Compound	Symmetry	Case	Method	Remark	Result	lab value
CaTiF6	Fm-3m	-1% biaxial strain in the (001) plane	r²SCAN	-	ΔE vs. the undeformed cell 2.739 meV per atom; ⟨σ_∥⟩ (tension positive) -1.968 GPa	-
PdK2S2	Cmc2_1, #36	-	r²SCAN	-	volume 24.9 Å3/atom	-
MnCdTe2	R3m, #160	-	DFT-LDA	not the ground state; without LO-TO splitting	highest-frequency Γ mode without LO–TO splitting 194 cm-1	-
Si2H4O2SSe	Pc, #7	3 GPa	rVV10	-	volume 12.8 Å3/atom	-
InCuMg2S4	I-42m, #121	-	r²SCAN	-	volume 21.9 Å3/atom	-
CuK2C2O6	Fdd2, #43	6 GPa	r²SCAN	-	max. atomic spin moment m_s 0.667 μ_B	-
Al3Cu4PtNi2	P3m1, #156	-	r²SCAN	-	volume 13.8 Å3/atom	-
CoNb2Sb	P2_1/m, #11	-	r²SCAN	-	net spin moment 0.35 μB per atom	-
Zn6S5Te	R3, #146	-	r²SCAN	-	ΔE_f -0.88 eV/atom	-
Ni3Co6NbTi2	R3m, #160	-	HSE	-	computed band gap 0.00 eV	-
La2Au6Al	P-3m1	-	DFT-LDA	-	volume 20.6 Å3/atom	-
alpha-strontium metasilicate	-	uniaxial strain ε = +1.2% along [010]	r²SCAN	-	a 12.33 Å; b lattice parameter 7.244 Å; unit cell dimension c 10.87 Å; ρ_calc 3.615 g/cm³; average distance from each atom to its closest neighbor 1.786 Å; minimum first-shell distance around Sr 2.464 Å	SrSiO3 (C2/c): a = 12.305, b = 7.129, c = 10.861 Å (single crystal, single-crystal diffraction, on the paper's own axes); unstrained SrSiO3 (monoclinic, C2/c): density = 3.65 g/cm³
lanthanum chromate(V)	I4_1/a, #88	-	r²SCAN	-	volume 13.4 Å3/atom	-
PuGe	Pnma, #62	-	MACE-MPA-0 (machine-learned potential)	doubtful: it relaxed to a cell whose proportions differ from the given one's by over 8%	Voigt–Reuss–Hill shear modulus 23.49 GPa; Young's modulus E in the Hill approximation 63.63 GPa; highest zone-center phonon frequency of the computed cell 165.8 cm-1; ν_VRH 0.354; polycrystalline P-wave velocity 3.060 km/s; transverse acoustic velocity v_T in polycrystalline form 1.454 km/s	-
Zn4AuAgNi6	I4/mmm, #139	-	PET-OMat-S (machine-learned potential)	-	B_0 148 GPa	-
Sn2NiPd4Au	Amm2, #38	-	SevenNet-0 (machine-learned potential)	without LO-TO splitting	highest-frequency Γ mode without LO–TO splitting 166 cm-1	-
Pb4SSe2Te	F222, #22	-	HSE	-	computed minimum direct band gap 0.533 eV	-
AlCoMg2	P6_3/mmc, #194	-	PET-OMat-S (machine-learned potential)	without LO-TO splitting	highest-frequency Γ mode without LO–TO splitting 343 cm-1	-
NbAu2	P6/mmm	-	HSE	-	density of electronic states g(E) within roughly 0.2 eV on either side of the Fermi level 0.207 states/eV per atom; mean carrier speed at the Fermi energy 8.692 10⁵ m/s	-
SnInNiPd	P4mm, #99	-	GGA-PBEsol	-	volume 17.3 Å3/atom	-
Ga4NP2Sb	Pmm2, #25	-	GGA-PBEsol	-	volume 19.4 Å3/atom	-
Zn2Cd2SrBaN4	Amm2, #38	-	PET-MAD-S 1.6 (machine-learned potential)	-	volume 17.7 Å3/atom	-
RbAuF6	R-3	-0.5% biaxial strain in the (0001) plane	r²SCAN	-	ΔE vs. the undeformed cell 0.421 meV per atom; ⟨σ_∥⟩ (tension positive) -0.289 GPa	-
La2MoWN6	R3	on the lattice of Lu2MoWN6	r²SCAN	-	average distance from each atom to its closest neighbor 1.984 Å; average La-site bond length (6 nearest neighbors) 2.557 Å	-
PtHf8	I4/mmm, #139	-	PET-MAD-S 1.6 (machine-learned potential)	-	volume 21.0 Å3/atom	-
SnZrCa2S6	P2_1/c, #14	+1.6% equibiaxial strain in (001)	r²SCAN	-	directionally averaged hole effective mass (harmonic mean) 0.601 m0; ΔE vs. the undeformed cell 4.827 meV per atom; ⟨σ_∥⟩ (tension positive) 2.190 GPa	-
IrSbP	P2_1/c, #14	+1.6% equibiaxial strain in (001)	HSE	-	computed minimum direct band gap 1.480 eV; ΔE vs. the undeformed cell 11.28 meV per atom; ⟨σ_∥⟩ (tension positive) 6.080 GPa	-
perovskite RuYO3	-	-	GGA-PBEsol	-	net spin moment 0.18 μB per atom	-
ZnPt2CaGe	P4/nmm, #129	-	GGA-PBEsol	-	lowest optical phonon frequency at Γ (imaginary shown as negative) 49.17 cm-1	-
manganese(II) hexafluorotitanate	Fm-3m, #225	-1.5% equibiaxial strain in (111)	r²SCAN	-	max. atomic spin moment m_s 4.484 μ_B	-
LiCr2IO6	R3	-	GGA-PBEsol	-	ΔE_f -1.47 eV/atom	-
NbIr2Co	Ama2	-	GGA-PBEsol	-	ΔE_f -0.48 eV/atom	-